First-principles data

calcite-type CrBO<sub>3</sub>, FM spin arrangement; MS2; theoretical bandgap: 2.58 eV
wurtzite LiF, biaxially strained by +1% in the (11-20) plane; PBE0@PBE; theoretical bandgap: 10.61 eV [experiment: unstrained LiF (Fm-3m): band gap = 14.2 eV (single crystal, direct)]
AuLi<sub>2</sub>AsTe<sub>4</sub> in No. 111; HSE06; theoretical bandgap: 0.00 eV
ZnSiN<sub>2</sub> in No. 156; PBE; theoretical bandgap: 0.78 eV
Pb<sub>2</sub>HfSnO<sub>6</sub> in No. 99, at 10 GPa; revPBE; theoretical bandgap: 2.57 eV
WMoRu6 in P-6m2; r2SCAN; theoretical bandgap: 0.00 eV
TiSSe, two-dimensional crystal, in-plane uniaxial ε = +2.4%, ⊥ shortest lattice translation, other dimensions kept constant; PBEsol; theoretical bandgap: 0.00 eV
Cs<sub>2</sub>Cd<sub>2</sub>Cl<sub>3</sub>Br<sub>3</sub> in No. 187, biaxially strained by +3% in the (10-10) plane; HSE06@PBE; theoretical bandgap: 4.13 eV
WVO<sub>4</sub> in No. 65, uniaxial strain ε = -3% along [100]; PBEsol; theoretical bandgap: 0.00 eV
AgW<sub>2</sub>O<sub>6</sub> in No. 225; WC; theoretical bandgap: 0.00 eV
wurtzite ZnO; HSEsol; theoretical bandgap: 2.30 eV [experiment: band gap = 3.4 eV (298 K)]
PbTe in No. 63; HSE06@PBE; theoretical bandgap: 0.96 eV [experiment: PbTe (rock salt, Fm-3m): band gap = 0.32 eV (300 K, earlier experiment)]